Simulation summary

formula  space group  case  theory  remark  result  observed
NaCl-type cadmium(II) sulfide  -  vanadium-for-Cd substitution, 3.7% V  r²SCAN  -  lattice parameter a 5.443 Å; ⟨d_NN⟩ (dopant site, 6-fold coordination) 2.603 Å; per-atom volume change ΔV/V_0 -0.591 %  -
ordered RuCl2.5Br0.5  Amm2  S-for-Cl substitution (S_Cl) (site 1 of 3), 1 in 20  r²SCAN  doubtful: it includes the strain energy of another functional's geometry  substitution energy 0.77 eV  -
Nb5MoSn2  P-4m2  -  MACE-MPA-0 (machine-learned potential)  -  bulk elastic modulus 155 GPa  -
ScIn2GaO6  R3  -  GGA-PBEsol  -  E_f -2.19 eV per atom  -
metallic lithium  -  (0001) thin film, about 15 Å thick, with Mg for the outermost Li  r²SCAN  -  E_vac − E_F 3.98 eV  -
alpha-tin  -  (311) surface, 9.9 Å film, hydrogen-capped  HSE  -  electron affinity χ 3.84 eV  -
Ag2Ga2SeTe3  C2  Sb substituting for Te (site 2 of 2), 1 in 12  r²SCAN  -  lattice parameter a 13.30 Å; unit cell dimension b 6.304 Å; lattice parameter c 6.244 Å; ⟨d_NN⟩ (dopant site, 4-fold coordination) 2.679 Å; per-atom volume change ΔV/V_0 -0.106 %  -
V7W2Mo2  C2/m  (100) surface, 16.2 Å film  r²SCAN+SOC  doubtful: it includes the strain energy of another functional's geometry  surface energy σ 3.23 J/m2  -
MgB7  C2/m  Sb substituting for Mg (12-fold site), 1 in 8  r²SCAN  -  substitution energy 7.49 eV  -
MgCrF6  R-3  In-for-Cr substitution (In_Cr), 1 in 4  GGA-PBEsol  -  D(E) averaged from about 0.4 eV below to about 0.4 eV above E_F 0.378 states/eV per atom; degree of spin polarisation around E_F 100 %; M_tot per cell 5 μB; maximum local spin moment 1.428 μB  -
dinickel germanide  P63/mmc  Sb-for-Ge substitution (Sb_Ge), 1 in 12  HISS  -  D(E) averaged from about 0.4 eV below to about 0.4 eV above E_F 0.358 states/eV per atom  -
A15 W3Si  -  neutral vacant Si site (Vac_Si), 32-atom cell, Si-rich  PET-OMat-S (machine-learned potential)  -  defect formation energy 3.56 eV  -
Fe2Pd2NiPt5  P1  -  r²SCAN  -  D(E) averaged from about 0.4 eV below to about 0.4 eV above E_F 0.725 states/eV per atom; degree of spin polarisation around E_F -38.42 %; maximum local spin moment 3.419 μB; ΔE_mix vs. P-1 FePdNi3 and P-1 FePdPt3 -21.13 meV atom⁻¹  -
TiWCr2N2  P4mm  (110) surface, 8.3 Å film  r²SCAN+rVV10  -  D(E) averaged from about 0.2 eV below to about 0.2 eV above E_F 0.396 states/eV per atom  -
MoCr4Pt  F-43m  Mn-for-Cr substitution (Mn_Cr), 1 in 16  DFT-LDA  doubtful: it includes the strain energy of another functional's geometry  substitution energy -0.28 eV  -
orthorhombic perovskite terbium cobaltite  -  -  GGA-PBEsol  -  lattice parameter a 5.534 Å; unit cell dimension b 7.228 Å; lattice parameter c 5.080 Å; ρ 8.690 g/cm3; mean NN distance 1.983 Å; shortest interatomic contact 1.894 Å  a = 5.203, b = 5.39, c = 7.405 Å (orthorhombic perovskite Pbnm, 5.5 K, Pbnm setting, powder neutron diffraction, on the paper's own axes)
Ba3Ru2ZnO9  P-3m1  -  r²SCAN  -  D(E) averaged from about 0.4 eV below to about 0.4 eV above E_F 0.613 states/eV per atom  -
ordered NbW0.25Mo0.75  P4/mmm  Ta-for-Mo substitution (Ta_Mo) (site 1 of 2), 1 in 12  r²SCAN  -  lattice parameter a 3.225 Å; lattice parameter c 12.91 Å; ⟨d_NN⟩ (dopant site, 8-fold coordination) 2.820 Å; per-atom volume change ΔV/V_0 0.434 %  -
VRh2Ga  P4/mmm  -  r²SCAN+SOC  -  D(E) averaged from about 0.4 eV below to about 0.4 eV above E_F 0.642 states/eV per atom  -
In4AlP4Sb  Imm2  (100) surface, 8.4 Å film  HSE  -  electron affinity χ 3.75 eV  -
ordered InAs0.4Sb0.6  R-3m  -  r²SCAN  -  D(E) averaged from about 0.2 eV below to about 0.2 eV above E_F 0.527 states/eV per atom  -
Ru6ZnSi5  C2/m  neutral Si vacancy (site 2 of 3), 24-atom cell, from the pure elements  BEEF-vdW  doubtful: it includes the strain energy of another functional's geometry  defect formation energy 2.54 eV  -
PtPdZn4  C2/m  (100) surface, 16.2 Å film  PET-OMat-S (machine-learned potential)  -  surface energy σ 0.81 J/m2  -
Pt2Ag3  P42/m  -  r²SCAN+SOC  -  D(E) averaged from about 0.2 eV below to about 0.2 eV above E_F 0.499 states/eV per atom  -